First-principles data

GGA-PBEsol gives SnGe₃STeSe₂ (#39) a density of 5.776 g/cm³, a mean distance to the nearest neighbour of 2.636 Å, a lattice constant a of 7.999 Å, a lattice constant b of 11.45 Å and a lattice constant c of 8.216 Å. r²SCAN predicts that rhombohedral La$_{2}$MnAlO$_{6}$ (lanthanum manganese aluminum oxide) (R$\bar{3}$, #148) has a density of 6.586 g/cm³, a mean distance to the nearest neighbour of 2.024 Å, a lattice constant a of 5.478 Å, a lattice constant c of 13.26 Å and a mean distance from the Mn site to its 6 nearest neighbours of 1.996 Å. As measured, CuLaOTe (P4/nmm) has a = 4.181, c = 9.344 Å. r²SCAN gives CuLaOTe (P4/nmm) a density of 7.029 g/cm³, a mean distance to the nearest neighbour of 2.524 Å, a lattice constant a of 4.175 Å, a lattice constant c of 9.378 Å and a mean distance from the La site to its 4 nearest neighbours of 2.399 Å. r²SCAN gives hexagonal TaPtSi (tantalum platinum silicide) (P$\bar{6}$2m, #189) a density of 14.74 g/cm³, a mean distance to the nearest neighbour of 2.473 Å, a lattice constant a of 6.388 Å, a lattice constant c of 3.863 Å and a mean distance from the Ta site to its 15 nearest neighbours of 2.976 Å. r²SCAN predicts that Zr2Ta2NbRu (C2/m) has a density of 10.60 g/cm³, a mean distance to the nearest neighbour of 2.821 Å, a lattice constant a of 9.117 Å, a lattice constant b of 5.620 Å, a lattice constant c of 5.344 Å and a β of the conventional cell of 122.3 °. r²SCAN gives hexagonal Co$_{7}$Pt intermetallic (P$\bar{6}$m2, #187) a density of 11.10 g/cm³, a mean distance to the nearest neighbour of 2.479 Å, a lattice constant a of 5.081 Å, a lattice constant c of 4.067 Å and a mean distance from the Pt site to its 12 nearest neighbours of 2.541 Å. r²SCAN gives tetragonal SrPdNiBiSb (P4/nmm, #129) a density of 8.476 g/cm³, a mean distance to the nearest neighbour of 2.758 Å, a lattice constant a of 4.693 Å, a lattice constant c of 10.38 Å and a mean distance from the Pd site to its 4 nearest neighbours of 2.728 Å. r²SCAN predicts that tetragonal YRu$_{4}$Si$_{6}$ (yttrium ruthenium silicide) (I$\bar{4}$2m, #121) has a density of 6.215 g/cm³, a mean distance to the nearest neighbour of 2.395 Å, a lattice constant a of 6.325 Å, a lattice constant c of 8.838 Å and a mean distance from the Si site to its 4 nearest neighbours of 2.439 Å. GGA-PBEsol gives tetragonal Zr$_{4}$CrFe$_{3}$ intermetallic (P4/mmm, #123) a density of 7.776 g/cm³, a mean distance to the nearest neighbour of 2.717 Å, a lattice constant a of 3.141 Å, a lattice constant c of 12.65 Å and a mean distance from the Zr site to its 8 nearest neighbours of 2.727 Å. Experimentally, Pb2SiS4 (monoclinic, P21/c) has a density of 5.44 g/cm³ (directly measured density). HSE06 predicts that monoclinic Pb$_{2}$SiS$_{4}$ (P2$_{1}$/m, #11) has a density of 5.367 g/cm³, a mean distance to the nearest neighbour of 2.318 Å, a lattice constant a of 6.683 Å, a lattice constant b of 6.554 Å, a lattice constant c of 8.483 Å and a β of the conventional cell of 108.1 °. HSE06 gives monoclinic CdPb$_{4}$Te$_{2}$Se$_{3}$ (Cm, #8) a density of 7.692 g/cm³, a mean distance to the nearest neighbour of 2.891 Å, a lattice constant a of 13.77 Å, a lattice constant b of 6.242 Å, a lattice constant c of 9.831 Å and a β of the conventional cell of 132.9 °. r²SCAN gives cubic Ti$_{6}$ZnGa intermetallic (Pm$\bar{3}$, #200) ((001)-plane biaxial strain: +1.5%) a density of 5.339 g/cm³, a mean distance to the nearest neighbour of 2.601 Å, a shortest distance from Zn to its first shell of neighbours of 2.810 Å, a longest distance from Zn to its first shell of neighbours of 2.860 Å and a strain normal to the (001) plane of -0.769 %. r²SCAN gives cubic Ba$_{4}$Co intermetallic (Pm$\bar{3}$m, #221) a density of 4.201 g/cm³, a mean distance to the nearest neighbour of 3.367 Å, a lattice constant a of 6.218 Å and a mean distance from the Co site to its 6 nearest neighbours of 3.109 Å. In the lab, VS (hexagonal, P63/mmc) shows a density of 4.89 g/cm³ (theoretical density). r²SCAN gives VS (I41md) a density of 5.238 g/cm³, a mean distance to the nearest neighbour of 2.373 Å, a lattice constant a of 3.113 Å, a lattice constant c of 10.86 Å and a mean distance from the V site to its 6 nearest neighbours of 2.383 Å. GGA-PBEsol gives Ba2MnIn2O6 (R-3m) a density of 6.018 g/cm³, a mean distance to the nearest neighbour of 2.076 Å, a lattice constant a of 6.126 Å, a lattice constant c of 16.69 Å and a mean distance from the In site to its 3 nearest neighbours of 2.061 Å. r²SCAN gives AuAgCo6In4 (P3m1) a density of 9.976 g/cm³, a mean distance to the nearest neighbour of 2.618 Å, a lattice constant a of 4.408 Å, a lattice constant c of 11.05 Å and a mean distance from the Co site to its first shell of neighbours of 2.850 Å.